Simulation summary

hexagonal LiLaPd intermetallic in P-62m, hexagonal by PBEsol -> volume 21.6 Å³/atom
monoclinic Cs<sub>2</sub>K<sub>2</sub>OsO<sub>4</sub> (cesium potassium osmium oxide) in C2/m, monoclinic by r²SCAN -> volume 22.1 Å³/atom
monoclinic GaAlP<sub>2</sub> (gallium aluminum phosphide) in P2<sub>1</sub>/m, monoclinic by PET-OMAD-S (machine-learned potential) -> volume 20.5 Å³/atom
tetragonal Ag<sub>7</sub>Cu<sub>3</sub> intermetallic in P4mm, tetragonal by EAM (force field) -> volume 15.8 Å³/atom
orthorhombic CaCuO<sub>2</sub> (calcium copper oxide) in Cmmm, orthorhombic by GAM -> volume 12.5 Å³/atom
α-HfSb<sub>2</sub> by PBEsol -> volume 23.5 Å³/atom; vs experiment: volume = 24.00 Å³/atom (diffraction)
rhombohedral IrF<sub>3</sub> (iridium fluoride) in R-3c, rhombohedral by PBEsol -> volume 12.1 Å³/atom; vs experiment: volume = 12.13 Å³/atom (diffraction)
V4Al5 in I4/mmm by PET-OMat-S (machine-learned potential) -> volume 14.5 Å³/atom